1. LuPd2Sn in Fm-3m: r2SCAN crystal density 11.36 g/cm³, average nearest-neighbour interatomic distance 2.886 angstrom, unit-cell parameter a 6.665 angstrom, average Lu-site bond length (8 nearest neighbors) 2.886 angstrom; vs measured: a = 6.64 Å (polycrystal, powder X-ray diffraction)
2. NbTaGe in Fmmm: r2SCAN crystal density 11.10 g/cm³, average nearest-neighbour interatomic distance 2.663 angstrom, average nearest-neighbor distance around Nb (CN = 5) 2.720 angstrom
3. B3AlN3As in Pm: r2SCAN crystal density 3.650 g/cm³, average nearest-neighbour interatomic distance 1.609 angstrom, unit-cell parameter a 5.026 angstrom, unit-cell parameter b 2.679 angstrom, unit-cell parameter c 6.132 angstrom, conventional-cell β 103.7 °
4. Hg2CdSTe2 in Cm: r2SCAN crystal density 6.932 g/cm³, average nearest-neighbour interatomic distance 2.653 angstrom, unit-cell parameter a 14.91 angstrom, unit-cell parameter b 4.503 angstrom, unit-cell parameter c 6.302 angstrom, conventional-cell β 115.0 °
5. MnPt2 in Immm: r2SCAN (remark: not the ground state) crystal density 16.34 g/cm³, average nearest-neighbour interatomic distance 2.719 angstrom, unit-cell parameter a 2.790 angstrom, unit-cell parameter b 3.744 angstrom, unit-cell parameter c 8.660 angstrom, average Mn-site bond length (12 nearest neighbors) 2.767 angstrom
6. Pd3Cu in Pmmm: r2SCAN crystal density 11.21 g/cm³, average nearest-neighbour interatomic distance 2.664 angstrom, unit-cell parameter a 2.733 angstrom, unit-cell parameter b 3.827 angstrom, unit-cell parameter c 5.420 angstrom, average Pd-site bond length (12 nearest neighbors) 2.721 angstrom
7. Ti2GaS in R3m: r2SCAN crystal density 5.085 g/cm³, average nearest-neighbour interatomic distance 2.461 angstrom, unit-cell parameter a 3.309 angstrom, unit-cell parameter c 20.41 angstrom, average Ga-site bond length (13 nearest neighbors) 3.070 angstrom
8. Hf2TiTe3H6 in Cm: r2SCAN crystal density 8.222 g/cm³, average nearest-neighbour interatomic distance 2.188 angstrom, unit-cell parameter a 6.095 angstrom, unit-cell parameter b 10.62 angstrom, unit-cell parameter c 5.359 angstrom, conventional-cell β 112.5 °